Calculated properties

Within r²SCANh, TiO2(B) (C2/m) is found to have a cell volume per atom of 11.9 Å3/atom. Experiment gives TiO2 (P42/mnm) a volume of 10.39 Å³/atom (300 K, diffraction).

Within a learned potential, on a structure that the potential relaxed and DFT didn't, Co₂AlSi (P6₃/mmc, No. 194) is found to have a MLIP-relaxed volume (no DFT relaxation) of 12.00 Å3/atom, a MLIP formation energy (MLIP-relaxed structure, no DFT relaxation) of -0.400 eV atom⁻¹ and an energy relative to competing phases from a machine-learning potential, on a geometry optimized with the potential but not with DFT of 178 meV per atom.

Na3NiO4 (Pmn21) was studied in r²SCAN, where its largest atomic magnetic moment equals 0.50 μB, its volume magnetization μ0M equals 0.00 T and its energy gain of the FM state over the most stable alternative spin configuration equals -5 meV per magnetic atom.

TlBiS2 (C2/c) was studied in r²SCAN+rVV10, where its modulus of rigidity equals 14 GPa and its Young's modulus E equals 35 GPa.

Within r²SCAN, Sr₃Ga₂As₄ (C2/c, No. 15) is found to have a net magnetization of 0.00 μB/atom.

Within vdW-DF3-opt2, BiTeI (P3m1, No. 156) is found to have a cell volume per atom of 37.9 Å3/atom.

Within GGA-PBE, Mn5O5(OH)3Br2 (Pm) is found to have a cell volume per atom of 14.8 Å3/atom.

Sc₄Fe₂AlSi₃ (Cm, No. 8) was studied in r²SCAN, where its formation energy from the elements equals -0.60 eV atom⁻¹.

ZnVF₄ (I4₁md, No. 109) (start: HSE06) was studied in spin-polarised G0W0@HSE06 (with PBE+U's spin-orbit coupling added), where its QP band gap Eg (G0W0/HSE06, with SOC) equals 4.72 eV, its splitting between majority- and minority-spin CBMs (HSE06-based G0W0, SOC included) equals 0.00 eV and its separation between the CBM and the lowest empty d state in spin-orbit-corrected one-shot GW starting from HSE06 equals 2.70 eV.

Ge₃VO₈ (Cmmm, No. 65) was studied in r²SCAN, where its cell volume per atom equals 9.4 Å3/atom.

Lu₂Hf₂BS₃ (P3̄m1, No. 164) was studied in GGA-PBE, where its modulus of rigidity equals 81.2 GPa and its Young's modulus E equals 199 GPa.

RuCl2F2 (P21/c) was studied in r²SCAN+rVV10, where its mass density equals 3.58 g/cm³, its decomposition energy ΔEd (compound minus competing phases) equals 60 meV per atom and its cohesion energy equals 3.53 eV atom⁻¹.